We ran GFN1-xTB (tight binding) on CuPt-ordered InP0.5As0.5 (R3m, no. 160) and found that its average volume per atom is 27 Å3/atom. As measured, HfO2 (P21/c) has a volume of 11.53 Å³/atom (diffraction). When HfO2 (hafnium oxide) (Pca21, no. 29) is calculated with SevenNet-l3i5 (machine-learned potential), the average volume per atom is 11 Å3/atom. We ran PBE on CdZnSSe (Cm) and found that its average volume per atom is 25 Å3/atom. When In3Cu5O4 (Cm) (at 1.5 GPa) is calculated with PBEsol, the average volume per atom is 15 Å3/atom. When ordered InP0.25As0.5Sb0.25 (Amm2, no. 38) is calculated with PBE, the average volume per atom is 30 Å3/atom. We ran PET-OMat-S (machine-learned potential) on TaHfC2 (P4/mmm, no. 123) (at 5 GPa) and found that its average volume per atom is 12 Å3/atom. We ran PBE on PtCu3 (Pm-3m) and found that its average volume per atom is 13 Å3/atom. When EuZnAlP2 (P21/m, no. 11) (+0.75% uniaxial strain along [010]) is calculated with PBE, the average volume per atom is 20 Å3/atom. When ordered Cd0.5Zn0.5HF (Cmmm, no. 65) (at 5 GPa) is calculated with optB88-vdW, the average volume per atom is 11 Å3/atom. We ran PBE on Tm2Mn4NiB4 (C2/m, no. 12) and found that its average volume per atom is 12 Å3/atom. When ScMn2Si2 (Pbcm, no. 57) is calculated with PBE, the average volume per atom is 14 Å3/atom. When ordered PbS0.25Se0.375Te0.375 (Pm, no. 6) is calculated with PBEsol, the average volume per atom is 36 Å3/atom. We ran PBE on LiBi2 (Cmcm) and found that its average volume per atom is 28 Å3/atom. When ordered NbW0.5Mo0.5Se4 (Pmm2, no. 25) (-1.5% uniaxial strain along [001]) is calculated with GFN1-xTB (tight binding), the average volume per atom is 18 Å3/atom. We ran PBEsol on Si3C (P-4m2, no. 115) (+2.4% biaxial strain in the (001) plane) and found that its average volume per atom is 15 Å3/atom. We ran PBEsol on In2AlN3 (P3m1) and found that its average volume per atom is 14 Å3/atom.